Simulation summary

| Crystal | Symmetry | Method | Result | measured |
|---|---|---|---|---|
| Co7Fe9 | Pm-3m | GGA-PBEsol | G-modulus 108 GPa; tensile modulus 279 GPa | - |
| MoTa2Ti(331) surface | F-43m | r²SCAN | γ_surf 2.56 J m⁻² | - |
| Ag2BaGeS4 | I222 | r²SCAN | density ρ 4.81 g/cc; atomization energy per atom 3.87 eV per atom | Ag2BaGeS4 (tetragonal, I-42m): density = 4.93 g/cm³ (calculated from X-ray cell) |
| Fe2GeO4 | Fd-3m | r2SCAN+U | largest local moment 3.48 Bohr magnetons; J_s 0.00 T; ferromagnetic stabilization energy relative to the lowest competing magnetic order -3 meV per magnetic atom | ordered moment = 3 μB (for Fe, give or take 0.1, in a non-coplanar order with six propagation vectors, by neutron diffraction, on a single crystal) |